| Crystal | Symmetry | Case | Functional | Result | experiment |
|---|---|---|---|---|---|
| tetragonal CaPd2PAs | P4mm | - | DFT (PBE) | density 6.462 g/cm³; mean distance to the nearest neighbour 2.577 Å; lattice constant a 4.182 Å; lattice constant c 5.272 Å; mean distance from the Ca site to its 16 nearest neighbours 3.280 Å | - |
| ZrAuSiAs | P4/nmm | - | DFT (PBEsol) | density 9.241 g/cm³; mean distance to the nearest neighbour 2.710 Å; lattice constant a 3.768 Å; lattice constant c 9.902 Å; mean distance from the Au site to its 8 nearest neighbours 2.758 Å | - |
| V2O5 | P-1 | - | PBE+D3(BJ) | density 3.246 g/cm³; mean distance to the nearest neighbour 1.673 Å; lattice constant a 4.399 Å; lattice constant b 6.558 Å; lattice constant c 6.665 Å; shortest distance from V to another atom 1.585 Å | V2O5 (Pmmn): density = 3.36 g/cm³ (293 K) |
| TaSi5Ge6 | P-4m2 | - | DFT (PBEsol) | density 4.755 g/cm³; mean distance to the nearest neighbour 2.418 Å; lattice constant a 3.921 Å; lattice constant c 17.20 Å; mean distance from the Ta site to its 4 nearest neighbours 2.541 Å | - |
| L12 TiZn3 | Pm-3m | - | DFT (PBEsol) | density 7.065 g/cm³; mean distance to the nearest neighbour 2.727 Å; lattice constant a 3.856 Å; mean distance from the Zn site to its 12 nearest neighbours 2.727 Å | a = 3.932 Å (Cu3Au type (L1_2), X-ray diffraction) |
| orthorhombic Fe2MnPt3Ni2 | Pmmm | - | DFT (PBEsol) | density 14.03 g/cm³; mean distance to the nearest neighbour 2.612 Å; lattice constant a 3.734 Å; lattice constant b 3.765 Å; lattice constant c 7.321 Å; mean distance from the Mn site to its 12 nearest neighbours 2.627 Å | - |
| monoclinic manganese metavanadate | C2/m | - | DFT (PBEsol) | density 3.626 g/cm³; mean distance to the nearest neighbour 1.743 Å; lattice constant a 9.800 Å; lattice constant b 3.424 Å; lattice constant c 6.953 Å; β of the conventional cell 97.02 ° | a = 9.301, b = 3.532, c = 6.752 Å (powder XRD, on the paper's own axes) |
| monoclinic TaReSe4 | P2/m | - | rev-vdW-DF2 | density 9.044 g/cm³; mean distance to the nearest neighbour 2.560 Å; lattice constant a 5.773 Å; lattice constant b 3.336 Å; lattice constant c 6.511 Å; β of the conventional cell 90.14 ° | - |
| rhombohedral MnZrO3 | R-3 | - | DFT (PBEsol) | density 5.385 g/cm³; mean distance to the nearest neighbour 2.049 Å; lattice constant a 5.393 Å; lattice constant c 14.26 Å; mean distance from the Zr site to its 6 nearest neighbours 2.105 Å | - |
| cubic cesium hexabromoselenate | Fm-3m | under biaxial strain of -1% in the (001) plane | DFT (PBEsol) | density 4.549 g/cm³; mean distance to the nearest neighbour 2.834 Å; shortest distance from Br to its first shell of neighbours 2.575 Å; longest distance from Br to its first shell of neighbours 2.578 Å; strain normal to the (001) plane 0.897 % | - |
| rhombohedral Lu2GaAlO6 | R3 | - | DFT (PBEsol) | density 8.010 g/cm³; mean distance to the nearest neighbour 1.993 Å; lattice constant c 13.98 Å | - |
| orthorhombic MoWO5 | Amm2 | - | DFT (PBEsol) | density 6.512 g/cm³; mean distance to the nearest neighbour 1.898 Å; lattice constant a 3.784 Å; lattice constant b 3.740 Å; lattice constant c 12.97 Å; mean distance from the Mo site to its 6 nearest neighbours 1.967 Å | - |
| monoclinic zinc silicon nitride | P21/c | - | DFT (PBE) | density 4.522 g/cm³; mean distance to the nearest neighbour 1.814 Å; lattice constant a 5.372 Å; lattice constant b 6.270 Å; lattice constant c 5.303 Å; β of the conventional cell 92.52 ° | - |
| SnGeO4 | P-421m | - | DFT (PBE) | density 6.349 g/cm³; mean distance to the nearest neighbour 1.945 Å | - |
| tetragonal SnSrHf2O6 | P4/mmm | - | DFT (PBEsol) | density 7.971 g/cm³; mean distance to the nearest neighbour 2.214 Å; lattice constant a 4.094 Å; lattice constant c 8.193 Å; mean distance from the Sn site to its 12 nearest neighbours 2.915 Å | - |
| cubic Ni2CuSn | Fm-3m | - | DFT (PBE) | density 9.254 g/cm³; mean distance to the nearest neighbour 2.594 Å; lattice constant a 5.991 Å; mean distance from the Cu site to its 8 nearest neighbours 2.594 Å | a = 5.934 Å (D0_3) |
| tetragonal Li2TaNbO6 | P4/mmm | - | DFT (PBE) | density 5.141 g/cm³; mean distance to the nearest neighbour 2.129 Å; lattice constant a 3.958 Å; lattice constant c 7.913 Å; mean distance from the Li site to its 12 nearest neighbours 2.799 Å | - |
| Pd4Ni3 | R-3m | spins alternating (11-20) planes | DFT (PBEsol) | density 11.03 g/cm³; mean distance to the nearest neighbour 2.518 Å | - |
| MgF2 | P63/mmc | - | DFT (PBEsol) | density 2.635 g/cm³; mean distance to the nearest neighbour 1.922 Å; lattice constant a 3.471 Å; lattice constant c 7.527 Å; mean distance from the F site to its first shell of neighbours 1.955 Å | MgF2 (sellaite, P42/mnm): density = 3.15 g/cm³ (298 K) |
| Ag3Co3Sn2 | Pm | - | DFT (PBEsol) | density 10.09 g/cm³; mean distance to the nearest neighbour 2.649 Å; lattice constant a 5.067 Å; lattice constant b 4.398 Å; lattice constant c 5.453 Å; β of the conventional cell 92.37 ° | - |
| trigonal HgMnSeTe | P3m1 | - | DFT (PBEsol) | density 6.588 g/cm³; mean distance to the nearest neighbour 2.626 Å; lattice constant a 4.367 Å; lattice constant c 7.052 Å; mean distance from the Mn site to its 4 nearest neighbours 2.606 Å | - |
| YAlO3 | Imma | at 2 GPa | DFT (PBEsol) | density 5.456 g/cm³; mean distance to the nearest neighbour 1.948 Å; shortest distance from Al to another atom 1.875 Å | YAlO3 (perovskite, Pnma) at ambient pressure: density = 5.35 g/cm³ (from unit-cell volume) |
| TaNb2CP2 | Cm | - | DFT (PBE) | density 8.325 g/cm³; mean distance to the nearest neighbour 2.352 Å; lattice constant a 8.703 Å; lattice constant b 3.227 Å; lattice constant c 6.411 Å; β of the conventional cell 102.5 ° | - |
| trigonal Ga2AlP3 | P3m1 | - | DFT (PBE) | density 3.437 g/cm³; mean distance to the nearest neighbour 2.383 Å; lattice constant a 3.895 Å; lattice constant c 9.538 Å; mean distance from the P site to its 4 nearest neighbours 2.385 Å | - |
| trigonal CuZnO2 | P3m1 | - | DFT (PBEsol) | density 5.837 g/cm³; mean distance to the nearest neighbour 1.941 Å; lattice constant a 3.179 Å; lattice constant c 15.69 Å; mean distance from the Cu site to its 4 nearest neighbours 1.947 Å | - |
| monoclinic Fe3Zn4 | C2/m | - | DFT (PBEsol) | density 8.314 g/cm³; mean distance to the nearest neighbour 2.552 Å; lattice constant a 8.262 Å; lattice constant b 3.593 Å; lattice constant c 5.847 Å; β of the conventional cell 99.12 ° | - |
| LaNi2SnPb | I4mm | - | DFT (PBE) | density 8.783 g/cm³; mean distance to the nearest neighbour 2.713 Å; lattice constant a 4.555 Å; lattice constant c 10.61 Å; mean distance from the Pb site to its 4 nearest neighbours 2.602 Å | - |
| cubic Ba4As3 | I-43d | ε_[001] = -4.5%, uniaxial | DFT (PBEsol) | density 5.542 g/cm³; mean distance to the nearest neighbour 3.191 Å; shortest distance from Ba to its first shell of neighbours 3.169 Å; longest distance from Ba to its first shell of neighbours 3.828 Å; mean transverse strain 1.116 % | - |
| rhombohedral LaSbRu2O6 | R3 | - | DFT (PBE) | density 7.471 g/cm³; mean distance to the nearest neighbour 2.107 Å; lattice constant a 5.720 Å; lattice constant c 13.15 Å; mean distance from the Sb site to its 6 nearest neighbours 2.275 Å | - |
| orthorhombic titanium dioxide | C2221 | - | DFT (PBE) | density 1.788 g/cm³; mean distance to the nearest neighbour 1.819 Å; lattice constant a 5.945 Å; lattice constant b 10.30 Å; lattice constant c 9.693 Å; mean distance from the Ti site to its 4 nearest neighbours 1.819 Å | TiO2 (rutile, P42/mnm): density = 4.25 g/cm³ |
| Bi3P | Cm | - | DFT (PBE) | density 8.647 g/cm³; mean distance to the nearest neighbour 2.831 Å; lattice constant a 8.161 Å; lattice constant b 4.337 Å; lattice constant c 7.535 Å; β of the conventional cell 108.6 ° | - |
| trigonal In2NP | P3m1 | - | DFT (PBEsol) | density 5.662 g/cm³; mean distance to the nearest neighbour 2.266 Å; lattice constant a 3.819 Å; lattice constant c 6.378 Å; mean distance from the In site to its first shell of neighbours 2.250 Å | - |